First-principles data

Tl3BiSe4 [No. 139] was studied in DFT (LDA), where its mean atomic volume equals 26.5 Å³/atom.
trigonal BaSi2 [No. 164] (-0.75% equibiaxial strain in (0001)) was studied in rMS-RPBEl, where its mean atomic volume equals 25.5 Å³/atom. Measurements on unstrained BaSi2 (P-3m1) find a volume of 25.20 Å³/atom (diffraction).
Within hybrid DFT (HSE06), Ti2CoAl3 [No. 166] (under an applied pressure of 4 GPa) is found to have a mean atomic volume of 14.1 Å³/atom.
Within WC, LiAu2Si [No. 225] is found to have a mean atomic volume of 15.0 Å³/atom.
Within hybrid DFT (HSE06), Ba2CrSbO6 [Fm-3m] (+0.75% biaxial strain in the (111) plane) is found to have a mean atomic volume of 13.1 Å³/atom.
SrCo2Sn2 [No. 139] was studied in DFT (LDA), where its mean atomic volume equals 19.9 Å³/atom.
Within LDA+SOC, WRh2 [No. 71] is found to have a mean atomic volume of 13.9 Å³/atom.
ZrNb2AlC2 [No. 194] was studied in BEEF-vdW, where its mean atomic volume equals 14.2 Å³/atom.